Calculated properties

crystal, symmetry, case, theory, remark, "theoretical direct gap E_g,dir [eV]", observed
KCuZrS3, Cmcm, -, DFT-LDA, -, 0.549, "optical gap = 1.4 eV (at an unstated temperature, by diffuse reflectance, on a powder)"
Mg2BVO6, R3, -, HSE, -, 4.570, -
Nowotny–Juza lithium zinc phosphide, -, -, GW (G₀W₀@PBE), -, 2.586, -
Fe2P-type barium chloride, -, -1% [0001] uniaxial strain, PBE0@PBE, -, 6.561, -
sodium aluminum molybdate (NaAlMo2O8), P2, in the AgAlMo2O8 lattice, PW91, -, 2.325, "unstrained NaAlMo2O8 (monoclinic, C2/c): optical gap = 4.5 eV (ceramic, diffuse reflectance)"
WMoO6, Imma, at 2 GPa, optB88-vdW, doubtful: the gap is so narrow that the bands may be crossed or inverted, 0.111, -
cesium hexaiodostannate(IV) double perovskite, -, -, HSE, -, 0.740, -
2H-tungsten diselenide, P6_3/mmc, -, GW (G₀W₀@PBE), doubtful, 2.008, "smallest direct gap = 1.69 eV (as the energy of the A exciton, extrapolated to 0 K, by reflectance contrast spectroscopy, on a flake 20 nm thick)"
HfSi3O8, C2/m, -, HSE, -, 5.360, -
t-zirconium oxide, -, -0.8% [100] uniaxial strain, GGA-PBE, -, 4.144, "ZrO2 (tetragonal, P42/nmc): smallest direct gap = 5.87 eV (film, nanostructure, 5 nm layers in Al2O3 nanolaminate, Al2O3 absorption subtracted, optical transmission and reflection)"
lutetium yttrium scandium oxide LuYSc2O6, P4/mmm, in the LuYAl2O6 lattice, HSE, -, 3.965, -
Ga3AlP3As, Amm2, -2.4% [100] uniaxial strain, PBE0@PBE, -, 2.644, -
GeSi4C5, R3m, -, GGA-PBE, -, 3.257, -
SOD-magnesia, -, -, LAK, -, 3.217, "MgO (magnesia, Fm-3m): band gap = 7.8 eV"
rock-salt RbBr, Fm-3m, +3% biaxial strain in the (110) plane, GGA-PBE, -, 4.046, "unstrained RbBr (NaCl structure, Fm-3m): band gap = 7.51 eV"
HgC2Se2, Pc, -, revTPSS, -, 2.245, -
LiSbS2, R-3m, -, PBE0@PBE, -, 2.019, -
TiZr2S4Se2, P-3m1, -, r2SCAN+rVV10, doubtful: the gap is so narrow that the bands may be crossed or inverted, 0.181, -
cadmium zinc selenide Cd5ZnSe6, R3, -, HSE06@PBE, -, 1.404, -
HfSeTe, -, 2D sheet, HSE, -, 1.329, -
silver zinc indium telluride AgZn2InTe4, I-42m, -, HSE06@PBE, -, 1.415, -
lithium fluoride (LiF), Fm-3m, -, HSE06@PBE, -, 11.47, band gap = 13.6 eV (NaCl structure)
Pb2MgSeTe2, I4mm, -, DFT-LDA, -, 0.798, -
antimony sulfobromide (SbSBr), Pnma, -, PBE+D3(BJ), -, 1.802, band gap = 2.22 eV
gamma-germanium(IV) nitride, -, -, DFT-LDA, -, 2.052, -
yttrium scandium gallium nitride YScGaN3, P3m1, in the YScInN3 lattice, HSE, -, 2.901, -
LuZn3PAs2, P-6m2, -0.5% [0001] uniaxial strain, DFT-LDA, -, 0.692, -
Al4Te2SeS, P3m1, in the Ga4Te2SeS lattice, HSE06@PBE, -, 1.625, -
hexagonal lanthanum oxysulfide, P-3m1, (11-20)-plane biaxial strain: +1.2%, HSE06@PBE, -, 4.721, -
Sb6Se2Te7, C2/m, -, r2SCAN+D3(BJ), -, 0.338, -
SiGe, Cc, "-3% biaxial strain in (010), no Poisson relaxation", optB88-vdW, -, 0.291, -
NaH6TeO6F, R3, -, HSEsol, -, 5.350, -